{"formula": "orthorhombic cesium trichlorocuprate(II)", "sg": "C222₁", "experimental value": "CsCuCl3 (perovskite): optical gap 2.2 eV (film, direct, UV-Vis Tauc plot)", "xc": "HSE06", "computed electronic band gap [eV]": 0.70}
{"formula": "2H-barium manganese trioxide", "sg": "P6₃/mmc", "xc": "PBE", "remark": "not the ground state", "computed electronic band gap [eV]": 0.59}
{"formula": "rhombohedral MgCdS₂", "sg": "R3̄m", "case": "uniaxial strain ε = -2.4% along [112̄0]", "xc": "HSE06@PBE", "computed electronic band gap [eV]": 2.23}
{"formula": "Sr2BiNbO6", "sg": "Pmm2", "case": "on the lattice of Ba2BiNbO6", "xc": "PBE", "computed electronic band gap [eV]": 1.45}
{"formula": "α-Si3N4", "sg": "P31c", "experimental value": "optical gap 5.6 eV (powder, diffuse reflectance edge)", "xc": "HSE06@PBE", "computed electronic band gap [eV]": 6.10}
{"formula": "AlB3N2As2", "sg": "Pmm2", "xc": "PBE0@PBE", "remark": "doubtful: the k-points may have missed a band edge, or a crossing of bands", "computed electronic band gap [eV]": 1.70}
{"formula": "TaRe₂S₅Se", "case": "nanosheet", "xc": "PBEsol", "computed electronic band gap [eV]": 0.00}
{"formula": "w-boron nitride", "experimental value": "BN (hexagonal, P63/mmc): band gap 6.4 eV (approximate)", "xc": "PBE0@PBE", "computed electronic band gap [eV]": 7.25}
{"formula": "aluminium nitride", "experimental value": "band gap 6.2 eV (wurtzite, 300 K, direct)", "xc": "HSEsol", "computed electronic band gap [eV]": 5.37}
{"formula": "rock-salt sodium hydride", "case": "(001) in-plane biaxial strain of -1%", "xc": "PBEsol", "computed electronic band gap [eV]": 3.57}
{"formula": "rhombohedral Y₃AlN₄", "sg": "R3̄m", "xc": "PBEsol", "computed electronic band gap [eV]": 0.27}
{"formula": "trigonal W₃MoB₈", "sg": "P3m1", "case": "uniaxial strain ε = +1.6% along [0001]", "xc": "PBE", "computed electronic band gap [eV]": 0.00}